RbLi6(BO3)2F (Pnma): theory against experiment

Volume
- calculated, r2SCAN: 10.68 Å³/atom
- experiment: 10.66 Å³/atom (296 K, diffraction)